When an atomically thin sheet of zirconium(IV) molybdate (ZrMo₂O₈) (uniaxial strain ε_yy = +1.6%, y in-plane and ⊥ shortest lattice vector) is calculated with PBEsol, the average nearest-neighbor distance is 1.782 Å, the z_max − z_min of the atomic positions is 6.883 Å, the shortest Mo nearest-neighbour distance is 1.684 Å, the longest Mo bond length in the first coordination shell is 1.801 Å and the in-plane lateral strain is -0.523 %.
When Rb₂BaMgP₂O₈ (#164) is calculated with PBEsol, the B_0 is 78 GPa.
We ran HSE06@PBE on Ga5P2As3 (Cm) (+1.5% uniaxial strain along [100]) and found that its calculated E_g is 1.67 eV. When unstrained GaAs0.6P0.4 (alloy, F-43m) is measured, the band gap is 1.91 eV (300 K).
When Sn₂GeC (#115) is calculated with vdW-DF2 (remark: without LO-TO splitting), the highest-frequency Γ mode without LO–TO splitting is 407 cm^-1.
We ran MACE-MPA-0 (machine-learned potential) on the lead cobalt magnesium oxide Pb₂CoMgO₄ (#123) (remark: doubtful: it relaxed to a cell whose proportions differ from the given one's by over 8%; without LO-TO splitting) and found that its highest-frequency Γ mode without LO–TO splitting is 743 cm^-1.
We ran PBE on LuFe6Ge3Si3 (P-6m2) (+0.8% uniaxial strain along [0001]) and found that its magnetic moment is 0.55 μ_B/atom.
When actinium mononitride (AcN) (#186) (under biaxial strain of +1.5% in the (0001) plane) is calculated with LDA, the volume is 23.8 Å³/atom.
We ran SevenNet-0 (machine-learned potential) on the manganese iron cobalt boride MnFe₂CoB₂ (#8) (under biaxial strain of +1.6% in the (001) plane) and found that its volume is 9.1 Å³/atom.
We ran PBE+D3(BJ) on SnHfS₂Te₂ (#6) and found that its average of the 3 shortest interatomic distances from the Hf site is 2.493 Å.
We ran PBE+D4 on Ga2SeS (P-6m2) (P-6m2 order with 0% unlike pairs) (remark: doubtful: it includes the strain energy of another functional's geometry) and found that its E_f is -0.66 eV atom⁻¹.
When CsCl-type nickel monoaluminide (under biaxial strain of -0.75% in the (111) plane) is calculated with PBEsol, the N(E) within ~0.2 eV of E_F is 0.408 states/eV per atom, the Fermi velocity averaged over the Fermi surface is 7.074 10⁵ m/s, the ΔE vs. the undeformed cell is 1.831 meV/atom and the mean in-plane normal stress in the tension-positive convention is -2.961 GPa.
When ordered AgCl₀.₅I₀.₅ (#166) is calculated with PBEsol, the volume is 24.1 Å³/atom.
We ran PBE on Ti2Si3C5 (R3m) (+3% biaxial strain in the (0001) plane, other dimensions held) and found that its ΔE vs. the undeformed cell is 27.61 meV/atom and its mean in-plane normal stress in the tension-positive convention is 12.05 GPa.
We ran vdW-DF2 on the tin tungsten oxide SnWO₅ (#31) and found that its conduction-band effective mass is 0.76 m0.
When anatase titanium(IV) oxide (under biaxial strain of +3% in the (001) plane) is calculated with Buckingham (force field) (remark: without LO-TO splitting), the highest-frequency Γ mode without LO–TO splitting is 709 cm^-1. Measurements on unstrained TiO2 (anatase, I41/amd) find a highest zone-centre phonon of 639 cm⁻¹ (powder, Raman).
When the indium aluminum phosphide In₂AlP₃ (#156) is calculated with PBEsol, the volume is 23.7 Å³/atom.
We ran SevenNet-l3i5 (machine-learned potential) on TaNbO4 (Cmmm) and found that its G_Hill is 69.44 GPa and its VRH-averaged elastic modulus E is 188.6 GPa.
We ran PBE on tetragonal SrSnO3 (I4/mcm) and found that its lowest optical-branch frequency at the BZ center (negative for an imaginary mode) is -90.43 cm^-1, its mean electronic dielectric constant ε_∞ is 4.520 and its orientationally averaged refractive index in the long-wavelength limit is 2.126.
When Ti3CN2 (Cmmm) is calculated with PET-OMat-S (machine-learned potential), the volume is 9.8 Å³/atom.
When BSCCO-2212 (Bi₂Sr₂CaCu₂O₈) (#139) is calculated with PBE+D3(BJ) (remark: doubtful), the N(E) within ~0.4 eV of E_F is 0.163 states/eV per atom.
We ran optB88-vdW on I-aurous bromide (#141) (under biaxial strain of +1.5% in the (001) plane) and found that its conduction-band effective mass is 0.66 m0.
We ran LDA on α-stannous sulfide (#62) and found that its θ_D^el is 263.8 K. Experiment gives SnS (Pnma) a Debye temperature of 270 K (orthorhombic, 80 K).
We ran PBEsol on the hafnium tungsten titanium oxide Hf₂WTiO₈ (#6) and found that its volume is 11.6 Å³/atom.
When the scandium yttrium aluminum nitride Sc₂Y₂AlN₅ (#160) (under biaxial strain of +2.25% in the (0001) plane) is calculated with PET-OMAD-S (machine-learned potential), the volume is 12.2 Å³/atom.
When ordered Hf₀.₂Zr₀.₈O₂ (#87) (under biaxial strain of -1.5% in the (001) plane) is calculated with LDA, the orientationally averaged effective hole mass (harmonic average) is 0.692 m0.
When In₆AlP₃Sb₄ (#160) is calculated with PET-OMat-S (machine-learned potential), the G_Hill is 22.03 GPa, the VRH-averaged elastic modulus E is 56.69 GPa, the c11 is 77.50 GPa, the c12 is 28.72 GPa, the c13 is 24.59 GPa and the c33 is 87.78 GPa.
We ran PBEsol on the tantalum tungsten nitride TaWN₂ (#187) and found that its E_f is -0.81 eV atom⁻¹.
When ZrSi5C6 (P31m) is calculated with PET-OMAD-S+D3(BJ) (machine-learned potential) (remark: without LO-TO splitting), the highest-frequency Γ mode without LO–TO splitting is 911 cm^-1.
When the Rh-Ni-Cu-Al compound Rh₂NiCu₂Al₅ (#12) is calculated with PBEsol, the shortest Rh nearest-neighbour distance is 2.512 Å and the longest Rh bond length in the first coordination shell is 3.030 Å.
We ran rVV10 on the strontium bismuth telluride Sr₂Bi₂Te₅ (#164) and found that its N(E) within ~0.2 eV of E_F is 1.022 states/eV per atom.
We ran PBEsol on NaGa4 (I4/mmm) (+1% uniaxial strain along [001], other dimensions held) and found that its N(E) within ~0.2 eV of E_F is 0.208 states/eV per atom, its ΔE vs. the undeformed cell is 0.797 meV/atom and its stress along the uniaxial loading direction (positive for tension) is 1.193 GPa.
When B3 aluminum monophosphide (under biaxial strain of +0.8% in the (110) plane) is calculated with PBE0, the calculated E_g is 3.06 eV. Experimentally, unstrained AlP (F-43m) has a band gap of 2.52 eV.